First-principles data

Calculations on V2N (space group I41/amd) with HSE06 yield a density of electronic states g(E) within roughly 0.2 eV on either side of the Fermi level of 0.632 states/eV per atom. With LDA, we obtain for Al2GaN4Sc (space group I-4m2) a cell volume per atom of 9.2 Å³/atom. Calculations on RuCo2Ni2Si10 (space group R3m) (-2.4% biaxial strain in the (0001) plane) with HISS yield a density of electronic states g(E) within roughly 0.4 eV on either side of the Fermi level of 0.183 states/eV per atom. With WC, we obtain for CrIr3 (space group Pm-3m) a calculated bandgap energy of 0.00 eV. Calculations on Pt5Zn (space group P4/mmm) with LDA yield a ΔHf of -0.19 eV atom⁻¹. With PBEsol, we obtain for FeCo2Sn (space group P4/mmm) (-0.8% biaxial strain in the (001) plane) a lattice strain perpendicular to the (001) planes of 1.276 %. With HSE06, we obtain for MoBr4 (space group C2/m) a calculated bandgap energy of 0.00 eV. Calculations on ClF3Sn (space group Cmcm) (P = 4 GPa) with PBE0 yield a calculated bandgap energy of 4.54 eV. With HSE06, we obtain for chalcopyrite AlCuTe2 ((001) biaxial strain, ε = -3%) an a of 5.888 angstrom, a c of 12.38 angstrom, a volumetric mass density of 5.347 g cm⁻³, a nearest-neighbor distance averaged over all atoms of 2.584 angstrom, a shortest Al–neighbor distance in the first coordination shell of 2.615 angstrom and a maximum first-shell Al–neighbour separation r_max of 2.615 angstrom. Measurements on unstrained AlCuTe2 (chalcopyrite, I-42d) find a = 5.96, c = 11.77 Å (298 K) and a density of 5.5 g/cm³. Calculations on Li4O5U (space group I4/m) with r2SCAN yield an a of 6.689 angstrom, a c of 4.440 angstrom, a volumetric mass density of 5.780 g cm⁻³, a nearest-neighbor distance averaged over all atoms of 2.034 angstrom, a shortest U–neighbor distance in the first coordination shell of 2.017 angstrom and a maximum first-shell U–neighbour separation r_max of 2.220 angstrom. In the lab, it shows a = 6.72, c = 4.451 Å (298 K, powder X-ray diffraction). With N12-SX, we obtain for F6InTl (space group R-3) (remark: doubtful) a hole effective mass (harmonic mean over directions) of 1.242 m_e. Calculations on Co3Nb2RuSi4 (space group P-4m2) (P = 15 GPa) with LDA (VWN) yield a density of electronic states g(E) within roughly 0.2 eV on either side of the Fermi level of 0.435 states/eV per atom. Calculations on C2Ge3Si3 (space group Pmm2) (-1.2% axial strain in the [001] direction) with PBEsol yield a reflectance at 589 nm of 37.12 %, a refractive index n (λ = 589 nm) of 4.050, an extinction coefficient at 589 nm of 0.511, a refractive index n (λ = 193 nm) of 1.319 and an extinction coefficient at 193 nm of 2.849. Calculations on InSnCu2 (space group P-3m1) (P-3m1 order with 25% unlike pairs) with BEEF-vdW (remark: doubtful: it includes the strain energy of another functional's geometry) yield a ΔHf of 0.06 eV atom⁻¹. With r2SCAN, we obtain for FeLiMgO3 (space group Imm2) a ΔHf of -2.30 eV atom⁻¹. With PET-OMat-S (machine-learned potential), we obtain for Cd2STe (space group Pmc21) a Voigt–Reuss–Hill shear modulus of 14.02 GPa, a Young's modulus E in the Hill approximation of 37.88 GPa, a ν (Hill average) of 0.351, a longitudinal sound velocity vl (polycrystalline) of 3.442 km s⁻¹, an aggregate shear-wave velocity VS of 1.648 km s⁻¹ and a Debye temperature from elastic wave velocities of 175.8 K. With MACE-MPA-0 (machine-learned potential), we obtain for Hf3P4Ti (space group P2/c) (remark: without LO-TO splitting) a highest-frequency Γ mode without LO–TO splitting of 347 cm⁻¹. Calculations on Si2Zr (space group P6222) with PBEsol yield a density of electronic states g(E) within roughly 0.2 eV on either side of the Fermi level of 0.439 states/eV per atom, a Voigt–Reuss–Hill shear modulus of 102.5 GPa, a Young's modulus E in the Hill approximation of 247.7 GPa, a C11 of 283.9 GPa, a C12 of 70.45 GPa and a C13 of 48.74 GPa. When Si2Zr (Cmcm) is measured, the Young's modulus is 262.82 GPa (293 K). Calculations on AuCr3 (space group Pm-3n) (lattice fixed to that of V3Au) with PET-OMat-S (machine-learned potential) yield a Voigt–Reuss–Hill shear modulus of 42.48 GPa, a Young's modulus E in the Hill approximation of 117.9 GPa, a C11 of 282.0 GPa, a C12 of 120.9 GPa, a C44 of 26.85 GPa and a ν (Hill average) of 0.388. Calculations on Co5Mn4 (space group I4/mmm) with LDA yield a density of electronic states g(E) within roughly 0.2 eV on either side of the Fermi level of 1.210 states/eV per atom, an electron spin polarization in an energy window around EF of 20.52 % and a maximum atom-resolved spin moment of 2.764 Bohr magnetons. With PET-OMat-S (machine-learned potential), we obtain for Re4V9 (space group R-3m) a lowest q = 0 optical phonon frequency ν_opt (minus sign if imaginary) of 58.25 cm⁻¹. With HSE06, we obtain for AlBiO6Pb2 (space group Fm-3m) a cell volume per atom of 12.7 Å³/atom. Calculations on Cd2Se3Sn (space group P-3m1) with MACE-MPA-0 (machine-learned potential) (remark: without LO-TO splitting) yield a highest-frequency Γ mode without LO–TO splitting of 153 cm⁻¹. Calculations on Bi2Se9Si3 (space group P63/m) with r2SCAN+D3(BJ) yield a cell volume per atom of 30.4 Å³/atom. Calculations on Al8PAs5Sb2 (space group R3m) with PBEsol yield an effective mass of electrons of 0.34 m_e. With RPA@r2SCAN, we obtain for β-Mo2N a ΔHf of -0.27 eV atom⁻¹. When it is measured, the formation enthalpy is -69.61 kJ/mol, or -0.2405 eV/atom (powder, 298 K, combustion calorimetry). With WC, we obtain for Cl6Cs2FeLi (space group Fm-3m) (remark: not the ground state) a magnetic moment of 0.50 Bohr magnetons per atom. Calculations on Pt7Rh2 (space group Fmmm) with PBEsol yield a density of electronic states g(E) within roughly 0.2 eV on either side of the Fermi level of 1.888 states/eV per atom, a Voigt–Reuss–Hill shear modulus of 90.78 GPa, a Young's modulus E in the Hill approximation of 246.6 GPa, a ν (Hill average) of 0.358, a longitudinal sound velocity vl (polycrystalline) of 4.562 km s⁻¹ and an aggregate shear-wave velocity VS of 2.145 km s⁻¹. With EAM (force field), we obtain for Au6Ta7 (space group R-3m) a compression modulus of 182 GPa. Calculations on GeHfO4 (space group I-4m2) with AM05 yield a Debye temperature from elastic wave velocities of 428.1 K. Calculations on Pd5Ti3 (space group P4/mmm) (P = 10 GPa) with PET-OMat-S (machine-learned potential) yield a cell volume per atom of 14.8 Å³/atom. With PET-OMat-S (machine-learned potential), we obtain for Al4N3P (space group R3m) (remark: without LO-TO splitting) a highest-frequency Γ mode without LO–TO splitting of 729 cm⁻¹.